Task: estimate the r²SCAN result for Ca1 Li4 O3 [R$\bar{3}$m].
Answer: E$_{form}$ -2.27 eV atom⁻¹

Q: What does r²SCAN give for La3Si2 [P4/mbm]?
A: The cell volume per atom is 28.3 Å^3/atom.

Task: estimate the r²SCAN result for CsV3Sn3Sb2 [P3m1].
Answer: cell volume per atom 28.1 Å^3/atom

Q: What does GGA-PBE give for CsCl-type MgPd?
A: The magnetic moment is 0.00 μ_B/atom.

Q: What does r²SCAN+U give for K2MnCl5 [I4mm]?
A: The magnetic moment is 0.50 μ_B/atom.

Q: What does r²SCAN+rVV10 give for C13 N2 Rb4 [P2/m]?
A: The E$_{form}$ is -0.18 eV atom⁻¹.

Task: estimate the GGA-PBE result for TaIrB [Pnma].
Answer: E$_{form}$ -0.60 eV atom⁻¹

Q: What does r²SCAN give for Ba2 In1 Na1 O6 [C2]?
A: The E$_{form}$ is -1.87 eV atom⁻¹.

Q: What does r²SCAN give for SrIrF7 [C2/m]?
A: The magnetic moment is 0.00 μ_B/atom.

Task: estimate the r²SCAN+U+rVV10 result for V2O3F [Cc].
Answer: magnetic moment 0.50 μ_B/atom

Q: What does r²SCAN give for H4 Li2 Mg1 [Imma]?
A: The calculated density is 1.02 g/cm³, the formation energy with respect to competing phases is 14 meV per atom and the cohesive energy per atom is 2.40 eV atom⁻¹.

Q: What does r²SCAN+rVV10 give for Ba1 Cu1 In1 S2 Se1 [Cmcm]?
A: The calculated density is 5.52 g/cm³, the formation energy with respect to competing phases is 64 meV per atom and the cohesive energy per atom is 4.15 eV atom⁻¹.

Task: estimate the the Wannier-Mott model (on r²SCAN's masses and permittivity) result for F6 In1 Th1 Tl1 [P$\bar{6}$].
Answer: Wannier-Mott exciton binding energy 0.539 eV and a$_{exc}$ (Wannier-Mott) 4.1 Å

Q: What does GGA-PBE give for Mn3 O8 Zn2 [C2/m]?
A: The maximum atomic magnetic moment μ$_{max}$ is 2.44 Bohr magnetons, the magnetization is 0.00 T and the E(lowest non-FM order) − E(FM) is -20 meV per magnetic atom.

Q: What does the learned potential PET-MAD, at its own relaxed structure and not DFT's give for Li4 Mo1 O5 [I4]?
A: The average atomic volume calculated with a machine-learning force field (MLFF) is 8.88 Å^3/atom, the MLIP formation energy is -2.333 eV atom⁻¹ and the MLIP-predicted energy above the convex hull of competing phases is 22 meV per atom.
When Li4 Mo1 O5 (P-1) is measured, the volume is 8.91 Å³/atom (diffraction).

Q: What does r²SCANh give for In2 Na3 Rh1 S6 [C2/m]?
A: The cell volume per atom is 19.8 Å^3/atom.

Task: estimate the r²SCANh result for Ag1 O2 Sr1 [P4/mmm].
Answer: calculated density 6.41 g/cm³

Q: What does G₀W₀@r²SCAN give for LiPF$_6$ (lithium hexafluorophosphate) [P312] (start: r²SCAN)?
A: The lowest direct E$_g$^QP (G0W0 from r2SCAN) is 14.18 eV and the offset of the smallest direct gap above the band gap in G0W0 starting from r2SCAN is 0.21 eV.

Q: What does r²SCAN give for RhPdCd2H [P4/mmm]?
A: The calculated density is 10.28 g/cm³, the cohesive energy per atom is 3.02 eV atom⁻¹ and the N(E$_F$) is 0.26 per eV per atom.

Q: What does r²SCAN give for Be1 H3 K1 [Immm]?
A: The magnetic moment is 0.00 μ_B/atom.

Q: What does GGA-PBE give for B5 Li1 Ta2 W2 [P$\bar{1}$]?
A: The cell volume per atom is 10.6 Å^3/atom.

Task: estimate the r²SCAN+rVV10 result for In2 Sb4 Sn1 Zn1 [I$\bar{4}$2m].
Answer: E$_{form}$ -0.14 eV atom⁻¹

Task: estimate the r²SCAN result for Ba4 Bi3 Li1 O12 [Im$\bar{3}$m].
Answer: magnetic moment 0.00 μ_B/atom

Q: What does GGA-PBE give for ScZrF6 [Fm-3m]?
A: The E$_{form}$ is -3.66 eV atom⁻¹.